## ReMoNb2S8 in P3m1
r²SCAN+rVV10 results
volume: 18.8 Å^3/atom

## Pb2IrLa in Cmcm
optB86b-vdW results
density of states N(E) averaged over approximately E_F ± 0.2 eV: 0.577 states/eV per atom

## GaNiLa2O6 in C2/m, ferromagnetic configuration
vdW-DF2 results
remark: doubtful: it includes the strain energy of another functional's geometry
heat of formation: -2.61 eV per atom

## In4Ag5Ni in C2/m
PBEsol results
volume: 19.9 Å^3/atom

## Sn2Cu2YCa in P-3m1
r²SCAN+D3(BJ) results
volume: 21.9 Å^3/atom

## AlRu7 in Fm-3m, +6.75% shear deformation between [110] and [001]
r2SCAN results
remark: doubtful
density of states N(E) averaged over approximately E_F ± 0.2 eV: 1.093 states/eV per atom
E_strain: 35.23 meV per atom

## BiAl2Rb2AsH2 in Pm, under uniaxial strain of -2.4% in the [010] direction
LDA results
calculated bandgap energy: 1.07 eV

## Sc4As2Se3 in C2/m
BEEF-vdW results
volume: 23.7 Å^3/atom

## Ag2Ba2O2Se in Immm
r²SCAN+D3(BJ) results
harmonic average of the effective mass of holes over crystal directions: 0.963 m₀

## CaO6Br2 in C2/c
PBEsol results
bulk elastic modulus: 32 GPa

## Al2Ag3Sr in P6/mmm
HSE06 results
density of states N(E) averaged over approximately E_F ± 0.2 eV: 0.357 states/eV per atom

## InCd2CuSe4 in Cm
rSCAN results
remark: doubtful: it includes the strain energy of another functional's geometry
heat of formation: -0.62 eV per atom

## RhPbF6 in R-3m, keeping the BaRhF6 lattice
r2SCAN results
net spin moment: 0.12 μB/atom

## Al4Ba in I4/mmm
r2SCAN results
softest optical mode frequency at q = 0 (negative if unstable): 73.90 cm⁻¹

## CrS (chromium(II) sulfide) in P63/mmc
PBEsol+DMFT results
remark: not the ground state
largest screened d-shell local moment in the paramagnetic phase: 3.866 μB
largest instantaneous d-shell magnetic moment: 4.013 μB

## ZrVCN in R3m, uniaxial ε_[0001] = +1%, ε_⊥ = 0
r2SCAN results
density of states N(E) averaged over approximately E_F ± 0.2 eV: 0.440 states/eV per atom
Fermi-surface average of v_F: 4.036 10⁵ m/s
E_strain: 1.552 meV per atom
uniaxial stress (+ tensile, − compressive): 4.933 GPa

## Nb2Re2S7Te in Pm, +1% uniaxial strain along [010]
HSE06+D3 results
distance from Re to its farthest first-shell neighbor: 2.659 Å
avg. transverse strain ε_T: -0.169 %

## PbZnTe2 in P4/mmm
r2SCAN results
volume: 29.6 Å^3/atom

## HgPb2Te3 in Immm
MACE-MPA-0 (machine-learned potential) results
softest optical mode frequency at q = 0 (negative if unstable): -30.24 cm⁻¹

## Au9CuAg2 in C2/m
PBEsol results
heat of formation: -0.03 eV per atom

## MnFe7 in Im-3m
MEAM (force field) results
longitudinal sound velocity v_l (polycrystalline): 5.994 km s⁻¹
shear sound speed (polycrystalline): 3.281 km s⁻¹
Debye temperature from elastic wave velocities: 478.4 K

## Be4Cd2Se3Te3 in P3m1, +1.6% isotropic strain within the (0001) plane
r2SCAN results
calculated bandgap energy: 1.05 eV

## bromoform (CHBr3) in P63, at 4 GPa
r²SCAN+D3(BJ) results
remark: doubtful
harmonic average of the effective mass of holes over crystal directions: 0.924 m₀

## FeRuSc4 in I422, at 4 GPa
PET-OMat-S (machine-learned potential) results
bulk elastic modulus: 98 GPa

## NiFe2Hf3 in I4/mmm, 56% unlike-species pairs, I4/mmm ordering
r2SCAN results
heat of formation: -0.19 eV per atom

## Ti3Si4C7 in R3m
PET-OMat-S (machine-learned potential) results
volume: 11.7 Å^3/atom

## body-centered cubic tin, at 3 GPa
PBEsol results
volume: 24.7 Å^3/atom
measured: Sn (I41/amd) at ambient pressure: volume 27.06 Å³/atom (298 K, diffraction)

## HgLi2SiSe4 in Ama2
r2SCAN results
calculated bandgap energy: 1.51 eV

## Au2NiSn in P4/nmm
HSE06 results
remark: doubtful: it relaxed to a cell whose proportions differ from the given one's by over 8%
density of states N(E) averaged over approximately E_F ± 0.2 eV: 0.305 states/eV per atom
elastic stiffness constant C11: 155.4 GPa
elastic stiffness constant C12: 111.5 GPa
elastic stiffness constant C13: 142.4 GPa
elastic stiffness constant C33: 120.9 GPa
elastic stiffness constant C44: 4.10 GPa

## ordered Sr0.8Ca0.2S in I4/mmm
r2SCAN results
elastic stiffness constant C13: 19.61 GPa
elastic stiffness constant C33: 122.3 GPa
elastic stiffness constant C44: 28.71 GPa
Poisson's ratio from the Hill-averaged bulk and shear moduli: 0.225
longitudinal sound velocity v_l (polycrystalline): 5.470 km s⁻¹
shear sound speed (polycrystalline): 3.259 km s⁻¹

## C6H9BrN2Se2 in C2/c, keeping the C6H9BrN2S2 lattice
rVV10 results
calculated bandgap energy: 2.12 eV

## GaAgSO in C2
PBEsol results
remark: doubtful: a label or description may not fit the structure that was computed
reflectivity R(λ = 589 nm): 23.17 %
refractive index at a wavelength of 589 nm: 2.818
k at 589 nm: 0.307
refractive index at a wavelength of 193 nm: 2.246
k at 193 nm: 1.441